DFT results

* TaVN2 (tantalum vanadium nitride) [No. 38]: MACE-MPA-0 (machine-learned potential) bulk modulus 298 GPa
* CaBrCl [No. 10], biaxial ε_∥ = +2.4%, (001) plane: PBE electron effective mass 0.67 m_e
* Fe2RuGa intermetallic [No. 225]: PBEsol volume 12 Å³/atom
* YAl3N4 (yttrium aluminum nitride) [No. 215]: PBEsol density 3.859 g/cm³, mean distance to the nearest neighbour 1.968 Å, lattice constant a 4.598 Å, mean distance from the Y site to its 4 nearest neighbours 2.168 Å
* BAlAsN [No. 156]: PET-OMat-S (machine-learned potential) (remark: without LO-TO splitting) highest zone-center phonon 812 cm-1
* 2H-PbI2 [No. 164]: PBEsol+D3(BJ) hole mass (harmonic mean over directions) 0.420 m_e
* ordered PbS0.5Se0.5, two-dimensional structure, uniaxial strain ε_yy = -2%, y in-plane and ⊥ shortest lattice vector: PBE (remark: doubtful) ionization potential 4.3 eV
* Sc2GeSiO7 [No. 8], biaxial ε_∥ = +1.6%, (001) plane: r2SCAN+rVV10 (remark: doubtful) hole mass (harmonic mean over directions) 2.410 m_e
* AuAgCd2Pb2 intermetallic [No. 22]: AM05 bulk modulus 68 GPa
* NbMo3 intermetallic [No. 2]: SevenNet-0 (machine-learned potential) transverse speed of sound in a polycrystal 2.029 km/s, elastic Debye temperature 269.4 K
* GeGa2Te4 [No. 119]: MACE-MPA-0 (machine-learned potential) formation energy -0.1 eV/atom
* FePSe3 [No. 148], biaxial ε_∥ = -2.4%, (0001) plane: PBE+D3(BJ) (remark: doubtful) volume 19 Å³/atom [experimental value: unstrained FePSe3 (R3): volume 22.43 Å³/atom (diffraction)]
* ZrTaNbN3 (zirconium tantalum niobium nitride) [No. 38], under uniaxial strain of -1.5% in the [100] direction: PBE computed band gap 0.0 eV
* LaYAl2O6 (lanthanum yttrium aluminum oxide) [No. 155], biaxial ε_∥ = -0.5%, (0001) plane: revPBE electron effective mass 1.26 m_e
* SnSiO4 [Pc], +2% biaxial strain in the (001) plane, other dimensions held: MACE-MPA-0 (machine-learned potential) energy relative to the unstrained cell 3.336 meV/atom, mean in-plane stress, positive in tension 1.540 GPa
* Sb5Al3P4As4 [No. 1]: PBEsol formation energy -0.1 eV/atom